Calculated properties

## Y2Ni3MnGe4 (P-4m2)
PBEsol results
near-Fermi-level density of states (DOS, window half-width ≈ 0.2 eV): 0.550 states/eV per atom
DOS spin polarization near EF: 13.96 %
largest on-site spin moment: 2.546 Bohr magnetons

## LaPd4Al3 (C2/m), +2% biaxial strain in the (0001) plane, other dimensions held
HSE06 results
near-Fermi-level density of states (DOS, window half-width ≈ 0.2 eV): 0.376 states/eV per atom

## Rb3AsS4 (rubidium tetrathioarsenate) (I-43m)
PBEsol results
effective mass of electrons: 0.80 m_0

## Fe (iron) (Fm-3m), +0.5% [111] uniaxial strain
PET-OMat-S (machine-learned potential) results
V/N: 10 A^3/atom
experiment: unstrained Fe (Fm-3m): volume = 11.58 Å³/atom (diffraction)